{"compound": "indium monoselenide", "space_group": "F-43m", "method": "rVV10", "cell volume per atom [Å3/atom]": 35.9}
{"compound": "YAl3O6", "space_group": "R3", "method": "PBEsol", "cell volume per atom [Å3/atom]": 9.6}
{"compound": "Cs2AgAuTe2", "space_group": "P-6m2", "method": "N12", "cell volume per atom [Å3/atom]": 37.1}
{"compound": "MgPd2Ag", "space_group": "P4/mmm", "method": "SevenNet-0 (machine-learned potential)", "remark": "doubtful: it relaxed to a cell whose proportions differ from the given one's by over 8%", "cell volume per atom [Å3/atom]": 16.5}
{"compound": "HfZr3S8", "space_group": "Pm", "method": "r²SCAN+D3(BJ)", "cell volume per atom [Å3/atom]": 22.9}
{"compound": "ZrZnCu4", "space_group": "F-43m", "method": "PBEsol", "cell volume per atom [Å3/atom]": 13.3}
{"compound": "ScIn2AlN4", "space_group": "Cmmm", "system": "at p = 4.5 GPa", "method": "OFR2", "cell volume per atom [Å3/atom]": 11.1}
{"compound": "Hf3Te2", "space_group": "I4/mmm", "system": "+4.5% [100] uniaxial strain", "method": "SCAN+rVV10", "cell volume per atom [Å3/atom]": 24.9}
{"compound": "Cs2BaCaZnSe4", "space_group": "Cm", "system": "+3% biaxial strain parallel to (010)", "method": "BEEF-vdW", "cell volume per atom [Å3/atom]": 40.0}
{"compound": "Zr4PdZn", "space_group": "P4/mmm", "method": "HSE06", "cell volume per atom [Å3/atom]": 20.2}
{"compound": "tetragonal SiS2", "space_group": "I-42d", "method": "PET-OMAD-S (machine-learned potential)", "cell volume per atom [Å3/atom]": 21.8, "measured": "volume = 21.34 Å³/atom (diffraction)"}
{"compound": "Y4HfZr3Sb4", "space_group": "C2/m", "method": "r²SCAN+rVV10", "cell volume per atom [Å3/atom]": 25.0}